Calculated properties

Calculations on ZrTi$_4$Pt in Cmmm with DFT-PBEsol yield a calculated band gap of 0.00 eV.

Calculations on the (11$\bar{2}$0) face of ZrV$_3$C$_4$ in R$\bar{3}$m (4.5 Å film) with DFT-HSE06 yield a calculated band gap of 0.00 eV.

With OFR2, we obtain for Mo2Si3C5 in Imm2 a calculated band gap of 0.00 eV.

With HISS+SOC, we obtain for the (101) surface of Cs2PoCl2Br4 in I4/mmm (12.5 Å film) a calculated band gap of 2.86 eV.

Calculations on the (100) face of TaRhNiZn in I$\bar{4}$m2 (7.7 Å film) with r²SCAN+rVV10 yield a calculated band gap of 0.00 eV.

With HSEsol, we obtain for the (010) surface of Ga4N3As in Cm (6.7 Å film) a calculated band gap of 1.91 eV.

With DFT-r2SCAN, we obtain for the (100) face of Cu$_2$GeS$_3$ in Imm2 (5.6 Å film) (remark: doubtful: the gap is so narrow that the bands may be crossed or inverted) a calculated band gap of 0.11 eV. Experiment gives bulk Cu2GeS3 (Cc) a band gap of 1.65 eV (powder, 295 K, quantum-efficiency edge).

Calculations on the (10$\bar{1}$0) face of Y$_3$PtPd$_2$In$_3$ in P$\bar{6}$2m (19.7 Å film) with DFT-HSE06 yield a calculated band gap of 0.00 eV.

With DFT-PBEsol, we obtain for a slab cut parallel to the (001) plane of La$_3$RhSe$_2$ (about 9 Å thick (on the ordered crystal's own axes)) a calculated band gap of 0.00 eV.

With HISS, we obtain for the (010) face of Lu$_2$Si$_2$O$_7$ in P2$_1$/c (10.6 Å film) a calculated band gap of 6.53 eV. Experimentally, bulk Lu2Si2O7 (C2/m) has an optical gap of 7.15 eV (10 K, exciton peak in synchrotron VUV luminescence excitation).

With GW (G₀W₀@r²SCAN), we obtain for the (010) face of Ba$_2$GeNAs in P2$_1$/m (6.3 Å film) a calculated band gap of 1.41 eV.

Calculations on the (100) surface of In2AlPSb2 in I-4m2 (8.8 Å film) with DFT-PBEsol yield a calculated band gap of 0.73 eV.